Simulation summary

Experimentally, unstrained Ag3PS4 (Pmn21) has a volume of 21.32 Å³/atom (diffraction). LDA gives Ag3PS4 (Pmn21) (+1.5% biaxial strain in the (001) plane) a volume of 20 Å³/atom.

vdW-DF3-opt1 gives Ca2RhGaN (P4/mmm) a volume of 18 Å³/atom.

optB88-vdW gives Au2Ga2Y (I4/mmm) a volume of 20 Å³/atom.

SG4 gives Al5Si (Cmmm) a volume of 16 Å³/atom.

r2SCAN predicts that AuCsMgTe2 (Cmme) has a volume of 36 Å³/atom.

mBEEF gives wurtzite BeS (at 8 GPa) a volume of 13 Å³/atom.

TM gives B4N2PAs (P3m1) a volume of 9 Å³/atom.

PET-MAD-S 1.6 (machine-learned potential) gives AlAsBiP (P-4m2) a volume of 27 Å³/atom.

vdW-DF3-opt1 gives Cl2F4HfK2 (C2/m) a volume of 19 Å³/atom.

rev-vdW-DF2 predicts that GaGeNb2Sb2 (P-4m2) has a volume of 20 Å³/atom.

r2SCAN predicts that Lu2Mn3NiSn4 (C222) (remark: doubtful) has a volume of 21 Å³/atom.

r2SCAN gives AsBa2O6Sc (Fm-3m) a volume of 13 Å³/atom.

vdW-DF3-opt1 predicts that V3Ni2 (I4/mmm) (+2% uniaxial strain along [001]) has a volume of 12 Å³/atom.

AM05 predicts that SrCa3Se8 (P2) has a volume of 26 Å³/atom.

r2SCAN gives Ga2GeTe4 (C2/m) (remark: doubtful: this method may have relaxed the cell to another structure than the given one) a volume of 31 Å³/atom.

LAK predicts that AlIn2Zr (I-4m2) has a volume of 22 Å³/atom.

r²SCAN+SOC gives AgAuY2 (Fm-3m) a volume of 23 Å³/atom.

TPSS predicts that ZrAl2Si (I-4m2) has a volume of 16 Å³/atom.

r2SCAN predicts that CuMnZn6 (P4/mmm) (-1% biaxial strain in the (001) plane) has a volume of 13 Å³/atom.

MACE-MPA-0 (machine-learned potential) predicts that MoCo2 (Cmcm) has a volume of 12 Å³/atom.

r²SCAN+rVV10 predicts that Ag2Cu2Te4Ti (I-42m) has a volume of 26 Å³/atom.

MACE-MPA-0 (machine-learned potential) gives LiNbSe3 (R3c) a volume of 23 Å³/atom.

HSE06 predicts that TaNb2Au6Pb3 (Cmmm) has a volume of 20 Å³/atom.

As measured, unstrained O3Rb2Te (C2/m) has a volume of 22.73 Å³/atom (diffraction). HISS predicts that O3Rb2Te (P321) (-1.5% biaxial strain in the (0001) plane) has a volume of 22 Å³/atom.

TM predicts that Au9LiPt2 (P-3m1) has a volume of 16 Å³/atom.

PBEsol gives AlGaIn2Se4 (C2) a volume of 27 Å³/atom.

PET-OMAD-S (machine-learned potential) predicts that Al6Ge2Pd (P-62m) has a volume of 17 Å³/atom.

HSE06 gives Sc3Ni2Zn (P4/mmm) a volume of 17 Å³/atom.

r2SCAN gives LuAlSi (I41md) a volume of 19 Å³/atom.

LDA gives Ir2CoCuAl4 (C222) a volume of 13 Å³/atom.

PBEsol gives Au3RbSi (R3m) (+1% biaxial strain in the (11-20) plane) a volume of 23 Å³/atom.

MACE-MPA-0+D3(BJ) (machine-learned potential) gives Sr3W2O9 (R-3m) a volume of 13 Å³/atom.